Simulation summary

Formula  Symmetry  System  Theory  Result  experimental value
Cs2Sb2STe3  P1  -  r2SCAN  unit-cell parameter a 6.830 angstrom; b 7.442 angstrom; lattice constant c 7.630 angstrom; ρ 4.241 g/cm^3; mean nearest-neighbor separation 2.875 angstrom  -
α-B$_6$O  -  at p = 6 GPa  r2SCAN  unit-cell parameter a 5.340 angstrom; lattice constant c 12.15 angstrom; ρ 2.686 g/cm^3; mean nearest-neighbor separation 1.564 angstrom; shortest bond length from O to its first coordination sphere 1.481 angstrom; longest O–neighbour distance in the first coordination sphere 1.481 angstrom  B6O (B4C type, R-3m) at ambient pressure: density = 2.64 g/cm³ (powder); B6O (R-3m) at ambient pressure: a = 5.386, c = 12.319 Å (diffraction)
BaCuAlSi2  I-4m2  -  r2SCAN  unit-cell parameter a 4.392 angstrom; lattice constant c 10.29 angstrom; ρ 4.754 g/cm^3; mean nearest-neighbor separation 2.699 angstrom  -
Sr$_2$BaSb$_2$  P$\bar{3}$m1  -  PBEsol  unit-cell parameter a 5.634 angstrom; lattice constant c 7.086 angstrom; ρ 4.741 g/cm^3; mean nearest-neighbor separation 3.372 angstrom  -
Ga4N2PAs  P3m1  -  r2SCAN  unit-cell parameter a 3.554 angstrom; lattice constant c 11.76 angstrom; ρ 5.330 g/cm^3; mean nearest-neighbor separation 2.104 angstrom  -
CaC2N2Se2  C2/c  -  HSE06  unit-cell parameter a 10.39 angstrom; b 6.556 angstrom; lattice constant c 7.962 angstrom; ρ 3.061 g/cm^3; mean nearest-neighbor separation 1.542 angstrom; cell angle beta (conventional cell) 89.52 deg  -
fluorite-type SrCl$_2$  Fm$\bar{3}$m  -  r2SCAN  unit-cell parameter a 6.993 angstrom; ρ 3.079 g/cm^3; mean nearest-neighbor separation 3.028 angstrom; average nearest-neighbor distance around Sr (CN = 8) 3.028 angstrom  a = 6.99 Å (CaF2 type), density = 3.09 g/cm³
InFe$_2$Ti$_3$  P4/mmm  -  r2SCAN  unit-cell parameter a 2.913 angstrom; lattice constant c 10.52 angstrom; ρ 6.887 g/cm^3; mean nearest-neighbor separation 2.602 angstrom; average nearest-neighbor distance around In (CN = 14) 3.130 angstrom  -